First-principles data

monoclinic HgCN$_{2}$ in No. 14 (under an applied pressure of 2 GPa) was studied in rev-vdW-DF2, where its computed lowest direct band-gap energy E$_{dir}$ equals 1.899 eV.

Within GGA-PBEsol, orthorhombic Ba$_{2}$Pd$_{3}$Bi$_{3}$ in No. 71 is found to have an enthalpy of formation of -0.6 eV per atom.

Within LAK, Mg4TiAg5 in P4/mmm is found to have a density of electronic states g(E) within roughly 0.2 eV on either side of the Fermi level of 0.405 states/eV per atom, a spin polarization near E$_{F}$ of 10.04 % and a largest atomic spin magnetic moment of 0.878 μB.

CoNi5S8 in F-43m was studied in DFT-LDA, where its density of electronic states g(E) within roughly 0.4 eV on either side of the Fermi level equals 0.595 states/eV per atom.

tetragonal CrPt$_{5}$As in No. 123 was studied in OFR2, where its V/N equals 16 Å³/atom.

cubic perovskite BaNbO3 in Pm-3m (+2% biaxial strain in the (110) plane, other dimensions held) was studied in r2SCAN meta-GGA, where its mean nearest-neighbour (NN) spacing equals 2.240 angstrom, its min. Nb–1NN distance equals 2.070 angstrom and its d$_{max}$ from Nb to its first coordination shell equals 2.091 angstrom.

orthorhombic VBr$_{2}$I in No. 40 (parallel spin alignment) was studied in HSE06+D3(BJ), where its largest atomic spin magnetic moment equals 1.949 μB.

Within MACE-MPA-0+D3(BJ) (machine-learned potential), monoclinic C$_{8}$H$_{4}$Cl$_{2}$N$_{2}$ in No. 15 (under an applied pressure of 2 GPa) (remark: doubtful: it relaxed to a cell whose proportions differ from the given one's by over 8%) is found to have a V/N of 11 Å³/atom. Measurements on C8H4Cl2N2 (C2/c) at ambient pressure find a volume of 12.25 Å³/atom (120 K, diffraction).

monoclinic Ti$_{2}$CdI$_{4}$ in No. 12 (under biaxial strain of +1.6% in the (001) plane) was studied in r2SCAN meta-GGA, where its strain energy E$_{s}$ equals 1.452 meV atom⁻¹ and its average in-plane stress (tensile positive) equals 0.505 GPa.

Within r2SCAN meta-GGA, hexagonal Y$_{3}$RuSn$_{3}$Ge$_{2}$ in No. 189 is found to have a density of electronic states g(E) within roughly 0.2 eV on either side of the Fermi level of 0.510 states/eV per atom.

Within DFT-LDA, trigonal PbCdS$_{2}$ in No. 156 (under an applied pressure of 2 GPa) is found to have a computed E$_{gap}$ of 0.9 eV.

Within HSE06+D3, cubic Xe in No. 229 (under an applied pressure of 1 GPa) is found to have an a of 4.804 angstrom, a crystallographic density D$_{x}$ of 3.933 g/cm3, a mean nearest-neighbour (NN) spacing of 4.160 angstrom, a min. Xe–1NN distance of 4.160 angstrom, a d$_{max}$ from Xe to its first coordination shell of 4.160 angstrom and a relative volume variation of -24.10 %. In the lab, Xe (solid, Fm-3m) at ambient pressure shows a density of 3.78 g/cm³ (solid, cryogenic).

Within DFT-LDA, rhombohedral CuAgIrBr$_{6}$ in No. 146 (under biaxial strain of +2.4% in the (0001) plane) (remark: doubtful: the smearing may have much effect on the result) is found to have a spin polarization near E$_{F}$ of -15.62 % and a largest atomic spin magnetic moment of 0.164 μB.

CsLuCl2Br2 in R3m was studied in AM05, where its computed lowest direct band-gap energy E$_{dir}$ equals 4.372 eV.

Within TASK, C26H12S8 in P-1 (remark: doubtful) is found to have a direction-averaged hole mass m$_{h}$ (harmonic mean) of 1.236 m_e.

Within r2SCAN meta-GGA, orthorhombic Ti$_{5}$W$_{3}$CN$_{3}$ in No. 44 (under an applied pressure of 8 GPa) is found to have a d$_{max}$ from N to its first coordination shell of 2.123 angstrom and a relative volume variation of -2.885 %.

tetragonal Ba$_{2}$FePbF$_{6}$ in No. 123 was studied in HSE06 hybrid DFT, where its magnetic moment per atom equals 0.4 Bohr magnetons per atom.

Within MACE-MPA-0 (machine-learned potential), tetragonal Pb$_{3}$SnS$_{4}$ in No. 123 (P4/mmm atomic arrangement) (remark: doubtful: the cells may differ in a second way, such as a distortion that only some of them made, so their differences needn't come from the stated change) is found to have an E − E(Pmn21 ordering) of 4.573 meV atom⁻¹.

Within BEEF-vdW, monoclinic Cu$_{4}$SnPbS$_{4}$Se$_{2}$ in No. 8 is found to have a density of electronic states g(E) within roughly 0.4 eV on either side of the Fermi level of 0.398 states/eV per atom.

AgCuHgGeTe4 in Ama2 was studied in DFT-LDA, where its density of electronic states g(E) within roughly 0.4 eV on either side of the Fermi level equals 0.420 states/eV per atom.

Within GGA-PBEsol, TiNiSi-type MnCoGe is found to have a V/N of 12 Å³/atom.

tetragonal Ca$_{2}$FeO$_{3}$Cl in No. 129 was studied in rev-vdW-DF2, where its density of electronic states g(E) within roughly 0.4 eV on either side of the Fermi level equals 0.413 states/eV per atom, its spin polarization near E$_{F}$ equals -69.25 % and its largest atomic spin magnetic moment equals 3.377 μB. In experiments on it, the ordered moment is 3.89 μB (for Fe, at 4 K, by neutron diffraction, on a powder).

InNbS3 in P21/m (+1% biaxial strain in the (100) plane) was studied in HSE06+D3(BJ), where its density of electronic states g(E) within roughly 0.2 eV on either side of the Fermi level equals 0.146 states/eV per atom.

monoclinic ordered Cd$_{2}$Sn$_{0.5}$Si$_{0.5}$O$_{4}$ in No. 10 (under an applied pressure of 4.5 GPa) was studied in LAK, where its V/N equals 12 Å³/atom.

monoclinic Y$_{6}$C$_{2}$N in No. 12 (under biaxial strain of -1.5% in the (010) plane) was studied in r2SCAN meta-GGA, where its d$_{max}$ from Y to its first coordination shell equals 2.492 angstrom and its strain perpendicular to the (010) plane equals 0.705 %.

orthorhombic PdFe$_{5}$B$_{2}$ in No. 71 (ferromagnetic) was studied in GGA-PBEsol, where its a equals 2.856 angstrom, its unit cell dimension b equals 5.337 angstrom, its cell parameter along the c axis equals 10.74 angstrom, its crystallographic density D$_{x}$ equals 8.262 g/cm3 and its mean nearest-neighbour (NN) spacing equals 2.100 angstrom.

cubic Li$_{4}$HF$_{3}$ in No. 221 (-1.5% [111] uniaxial strain) was studied in PET-MAD-S 1.6+D3(BJ) (machine-learned potential), where its strain energy E$_{s}$ equals 0.765 meV atom⁻¹ and its stress along the uniaxial loading direction (positive for tension) equals -2.132 GPa.

trigonal Cd$_{5}$HgS$_{5}$Te in No. 156 was studied in HSE06 hybrid DFT, where its V/N equals 27 Å³/atom.

Within r2SCAN meta-GGA, tetragonal NbIr$_{3}$Ga$_{2}$ in No. 123 (under an applied pressure of 5 GPa) is found to have an a of 2.903 angstrom, a cell parameter along the c axis of 10.11 angstrom, a crystallographic density D$_{x}$ of 15.76 g/cm3, a mean nearest-neighbour (NN) spacing of 2.615 angstrom and a ⟨d$_{NN}$⟩ (Nb site, 12-fold coordination) of 2.838 angstrom.

Within GGA-PBEsol, tetragonal TiZrCN in No. 99 is found to have a density of electronic states g(E) within roughly 0.2 eV on either side of the Fermi level of 0.255 states/eV per atom.

rhombohedral Pb$_{2}$ScBiO$_{6}$ in No. 148 (+0.75% [0001] uniaxial strain) was studied in HSE06 hybrid DFT, where its computed E$_{gap}$ equals 2.8 eV.

rhombohedral Tl$_{3}$SbF$_{6}$ in No. 146 was studied in GGA-PBEsol, where its average electron effective mass equals 1.21 m_e.